Calculations on intermetallic ScMgHf [P$\bar{3}$m1] with r2SCAN meta-GGA yield a ΔH$_{f}$ of 0.0 eV atom⁻¹.
With r2SCAN meta-GGA, we obtain for CaMgS2 [Fd-3m] a ΔH$_{f}$ of -2.0 eV atom⁻¹.
Calculations on Na$_{3}$In$_{2}$(PO$_{4}$)$_{3}$ [C2/c] with r2SCAN meta-GGA yield a ΔH$_{f}$ of -2.4 eV atom⁻¹.
With HSE06 hybrid DFT, we obtain for Ba$_{3}$CaTb$_{8}$Pd$_{4}$O$_{20}$ [I4] a ΔH$_{f}$ of -2.8 eV atom⁻¹.
Calculations on TiNiGe half-Heusler with r2SCAN meta-GGA yield a ΔH$_{f}$ of -0.7 eV atom⁻¹.
With r²SCAN+rVV10, we obtain for thallous fluoride [P4/nmm] a ΔH$_{f}$ of -1.9 eV atom⁻¹. When TlF (Pbcm) is measured, the formation enthalpy is -1.68 eV/atom (298 K).
Calculations on Ge5O8F4 [P2/m] with r²SCAN+rVV10 yield a ΔH$_{f}$ of -2.1 eV atom⁻¹.
Calculations on the lithium calcium hydride Li$_{3}$CaH$_{5}$ [Cmcm] with DFT (PBE) yield a ΔH$_{f}$ of -0.4 eV atom⁻¹.
Calculations on L10 PtZn [P4/mmm] with r2SCAN meta-GGA yield a ΔH$_{f}$ of -0.6 eV atom⁻¹.
With DFT (PBEsol), we obtain for K$_{2}$Na$_{5}$O$_{2}$Br$_{3}$ [I4/mmm] a ΔH$_{f}$ of -1.4 eV atom⁻¹.
Calculations on the lanthanum gadolinium bromide LaGdBr$_{6}$ [R3] with r²SCAN+rVV10 yield a ΔH$_{f}$ of -2.1 eV atom⁻¹.
With DFT (PBE), we obtain for the rubidium barium nickel arsenide RbBaNi$_{4}$As$_{4}$ [P4/mmm] a ΔH$_{f}$ of -0.5 eV atom⁻¹.
Calculations on Hf$_{8}$Cu$_{16}$Si$_{16}$H [Pmm2] (no spin) with r2SCAN meta-GGA yield a ΔH$_{f}$ of -0.3 eV atom⁻¹.
With r2SCAN meta-GGA, we obtain for intermetallic PdSn$_{2}$ [Fm$\bar{3}$m] a ΔH$_{f}$ of -0.3 eV atom⁻¹. As measured, PdSn2 (I41/acd) has a formation enthalpy of -150 kJ/mol (at 300 K, by direct drop calorimetry).
With r2SCAN meta-GGA, we obtain for rhombohedral indium sesquioxide a ΔH$_{f}$ of -1.8 eV atom⁻¹. Measurements on it find a formation enthalpy of -925.92 kJ/mol, or -1.9193 eV/atom (α, 298 K).
With r2SCAN meta-GGA, we obtain for rhenium diboride [P6$_{3}$/mmc] a ΔH$_{f}$ of -0.1 eV atom⁻¹.
Calculations on HfNF [R-3m] with r²SCAN+D4 yield a ΔH$_{f}$ of -2.8 eV atom⁻¹.
With r2SCAN meta-GGA, we obtain for the rubidium mercury oxide Rb$_{2}$HgO$_{2}$ [I4/mmm] a ΔH$_{f}$ of -1.2 eV atom⁻¹.
With r²SCAN+rVV10, we obtain for boron subphosphide [R$\bar{3}$m] a ΔH$_{f}$ of -0.3 eV atom⁻¹. In the lab, it shows a formation enthalpy of -129.7 kJ/mol (298 K, from white phosphorus; uncertainty up to 25 kcal/mol; assumed Debye temperature used, vapour equilibrium).
Calculations on ordered NbSe$_{0.5}$S$_{1.5}$ [Pm] with optB86b-vdW yield a ΔH$_{f}$ of -1.1 eV atom⁻¹.
With r2SCAN meta-GGA, we obtain for BaAlBO$_{4}$ [P6$_{3}$] a ΔH$_{f}$ of -3.1 eV atom⁻¹.
With r²SCAN+rVV10, we obtain for LiZrTe2 [P-3m1] a ΔH$_{f}$ of -1.1 eV atom⁻¹.
With r2SCAN meta-GGA, we obtain for Pb3Sb4O13 [R3m] a ΔH$_{f}$ of -1.5 eV atom⁻¹.
With r2SCAN meta-GGA, we obtain for the thorium osmium iridium phosphide ThOsIrP$_{2}$ [P4/nmm] a ΔH$_{f}$ of -1.1 eV atom⁻¹.